{"formula": "rhombohedral InBPSb", "sg": "R3m", "case": "+3% biaxial strain in the (0001) plane, other dimensions held", "xc": "vdW-DF-C09", "calculated Eg [eV]": 0.39}
{"formula": "tetragonal BeSTe₄", "sg": "I4̄", "xc": "PBE", "calculated Eg [eV]": 0.00}
{"formula": "rhombohedral B₂AsSb", "sg": "R3m", "case": "-3% uniaxial strain along [0001]", "xc": "PBE0@PBE", "calculated Eg [eV]": 1.93}
{"formula": "hexagonal diamond Si", "case": "+3% biaxial strain in the (0001) plane", "xc": "GW (G0W0 from PBE)", "calculated Eg [eV]": 0.90, "measured": "unstrained Si (4-layer polytype, P63/mmc): band gap 1.2 eV (optical transmission)"}
{"formula": "1T-NbTe₂", "sg": "P3̄m1", "xc": "PBE", "remark": "doubtful: it relaxed to a cell whose proportions differ from the given one's by over 8%", "calculated Eg [eV]": 0.00, "measured": "NbTe2 (C2/m): band gap 0 eV (a metal, no gap)"}
{"formula": "L12 SnPt₃", "case": "+2% biaxial strain in the (001) plane", "xc": "r2SCAN+SOC", "calculated Eg [eV]": 0.00}
{"formula": "antifluorite Li2Se", "sg": "Fm-3m", "case": "-1.6% uniaxial strain along [001]", "xc": "HSE06@PBE", "calculated Eg [eV]": 3.68}
{"formula": "A15 GaNb₃", "case": "on the lattice of Nb3Sb", "xc": "r2SCAN", "calculated Eg [eV]": 0.00, "measured": "unstrained GaNb3 (Pm-3n): band gap 0 eV (a metal, no gap)"}
{"formula": "AlB2-type ScB₂", "sg": "P6/mmm", "case": "+0.75% shear strain between [11-20] and [1-100]", "xc": "LDA", "calculated Eg [eV]": 0.00, "measured": "unstrained ScB2 (P6/mmm): band gap 0 eV (a metal, no gap)"}
{"formula": "trigonal AlInN₂", "sg": "P3m1", "xc": "r2SCAN", "calculated Eg [eV]": 1.38, "measured": "Al0.5In0.5N (alloy, wurtzite, P63mc): optical gap 2.56 eV (film, sputtered on sapphire, degenerate n-type 10^20-10^21 cm-3, Burstein-Moss shifted)"}
{"formula": "Al3NP2", "sg": "P3m1", "case": "+1.6% biaxial strain in the (11-20) plane", "xc": "PBEsol+D3(BJ)", "calculated Eg [eV]": 0.00}
{"formula": "trigonal Bi₂Mg₂Ca", "sg": "P3̄m1", "case": "at 2 GPa", "xc": "WC", "calculated Eg [eV]": 0.60}
{"formula": "c-BP", "case": "at 20 GPa", "xc": "PBE", "calculated Eg [eV]": 1.11, "measured": "BP (F-43m) at ambient pressure: band gap 2.1 eV (indirect)"}
{"formula": "Sr2InTaO6", "sg": "I4/m", "case": "on the lattice of Sr2GaTaO6", "xc": "HSE06@PBE", "calculated Eg [eV]": 6.60, "measured": "unstrained Sr2InTaO6 (P21/c): band gap 3.84 eV (powder, diffuse reflectance)"}
{"formula": "trigonal CuScS₂", "sg": "P3m1", "xc": "B3LYP", "calculated Eg [eV]": 2.12, "measured": "band gap 2.05 eV (powder, diffuse reflection spectroscopy)"}
{"formula": "rhombohedral NaN₃", "sg": "R3̄m", "xc": "LDA", "calculated Eg [eV]": 3.87}
{"formula": "orthorhombic MoVN₂", "sg": "Pmm2", "xc": "PBEsol", "calculated Eg [eV]": 0.00}
{"formula": "trigonal AlScN₂", "sg": "P3m1", "case": "+2.4% biaxial strain in the (0001) plane", "xc": "HSE06", "calculated Eg [eV]": 4.04}
{"formula": "1T-SnSe₂", "xc": "PBE+D3(BJ)", "calculated Eg [eV]": 0.25, "measured": "band gap 0.97 eV (CdI2 type, single crystal, 300 K, indirect, forbidden transitions, optical absorption edge)"}
{"formula": "HfSiC2", "sg": "P3m1", "case": "+1.6% biaxial strain in the (0001) plane", "xc": "optB88-vdW", "calculated Eg [eV]": 1.53}
{"formula": "T2-MgAl2C2", "sg": "P-3m1", "case": "+0.8% biaxial strain in the (11-20) plane", "xc": "HSE06", "calculated Eg [eV]": 2.50}
{"formula": "tetragonal SnBr₄", "sg": "I4/mmm", "xc": "HSE06@PBE", "calculated Eg [eV]": 1.09}
{"formula": "Sc2SbP", "sg": "P4/mmm", "xc": "PBEsol", "calculated Eg [eV]": 0.00}
{"formula": "trigonal ZrLi₂N₂", "sg": "P3̄m1", "case": "+1% uniaxial strain along [11-20]", "xc": "GW (G0W0 from PBEsol)", "calculated Eg [eV]": 2.65}
{"formula": "rhombohedral LaAlO3", "sg": "R-3c", "xc": "HSE06@PBE", "calculated Eg [eV]": 5.95, "measured": "band gap 5.6 eV (perovskite)"}
{"formula": "zincblende ZnS", "sg": "F4̄3m", "case": "-0.75% uniaxial strain along [111]", "xc": "GW (G0W0 from PBE)", "calculated Eg [eV]": 3.36, "measured": "unstrained ZnS (sphalerite, F-43m): band gap 3.6 eV (at Γ)"}
{"formula": "SnPb3Se4", "sg": "Pm-3m", "xc": "B3LYP", "calculated Eg [eV]": 0.00}
{"formula": "sphalerite-type CdTe", "case": "+2% biaxial strain in the (001) plane", "xc": "B3LYP", "calculated Eg [eV]": 1.70, "measured": "unstrained CdTe (F-43m): band gap 1.5 eV (single crystal, 300 K, photoacoustic absorption edge)"}
{"formula": "AlAs", "sg": "F-43m", "case": "on the lattice of AlP", "xc": "HSE06@PBE", "calculated Eg [eV]": 1.91, "measured": "unstrained AlAs (F-43m): band gap 2.16 eV (298 K)"}
{"formula": "tetragonal Pt₄TeS₃", "sg": "I4̄2m", "xc": "LDA", "calculated Eg [eV]": 0.27}
{"formula": "cubic NiMgSb", "sg": "F4̄3m", "case": "on the lattice of MgPdSb", "xc": "LAK", "calculated Eg [eV]": 0.00}
{"formula": "anatase TiO₂", "sg": "I4₁/amd", "case": "at 4.5 GPa", "xc": "PBEsol", "calculated Eg [eV]": 2.04, "measured": "TiO2 (anatase, I41/amd) at ambient pressure: band gap 3.2 eV"}